NbTaSc₆O₂ (Fm3̄m, cubic) was studied in SevenNet-0 (machine-learned potential), where its volume equals 18 Å³ per atom. Within PET-OMat-S (machine-learned potential), ordered In₀.₇₅Al₀.₂₅P (I4̄2m, tetragonal) is found to have a volume of 25 Å³ per atom. Ga₂Ti₆O (P3̄m1, trigonal) was studied in r2SCAN meta-GGA, where its volume equals 15 Å³ per atom. Within r2SCAN+D3(BJ), La₂SeF₂Cl₂ (R3̄m, rhombohedral) (-2.4% uniaxial strain parallel to [11̄00]) is found to have a volume of 22 Å³ per atom. ordered Rb₀.₅K₂.₅P (P3m1, trigonal) (ε_biax = +0.75% in the (0001) plane) was studied in Hartree-Fock, where its volume equals 40 Å³ per atom. Within DFT (PBEsol), ordered In₂.₅Ga₀.₅S₄ (I4̄, tetragonal) (under 8 GPa pressure) is found to have a volume of 18 Å³ per atom. Mg₃NBi (Pm3̄m, cubic) (under 10 GPa pressure) was studied in DFT-LDA, where its volume equals 15 Å³ per atom. Within DFT-LDA, CaRbCsClI₃ (Imm2, orthorhombic) is found to have a volume of 41 Å³ per atom. Within rVV10, Co₂MoNb₂Ta (Fmm2, orthorhombic) is found to have a volume of 16 Å³ per atom. Within PET-OMAD-S+D3(BJ) (machine-learned potential), AlGa₂NP₂ (Imm2, orthorhombic) is found to have a volume of 16 Å³ per atom. Lu₂S (P6₃mc, hexagonal) was studied in SevenNet-l3i5 (machine-learned potential), where its volume equals 24 Å³ per atom. Within HSE06 hybrid DFT, MnScAsO (P4/nmm, tetragonal) (ε_biax = -0.5% in the (001) plane) (remark: doubtful) is found to have a volume of 16 Å³ per atom. In the lab, ZnBa2O3 (C2/c) shows a volume of 17.36 Å³/atom (diffraction). ZnBa₂O₃ (Immm, orthorhombic) was studied in r2SCAN0, where its volume equals 17 Å³ per atom. Within DFT (PBEsol), Ag₅Rb (P6/mmm, hexagonal) is found to have a volume of 22 Å³ per atom. Within DFT (PBEsol), Mg2CaBN3 (P63/mmc) (-1% biaxial strain in the (0001) plane) is found to have a volume of 14 Å³ per atom. Experimentally, Ag2HgI4 (P-42m) has a volume of 36.41 Å³/atom (diffraction). Within DFT (PBEsol), Ag2HgI4 (P-42m) is found to have a volume of 36 Å³ per atom.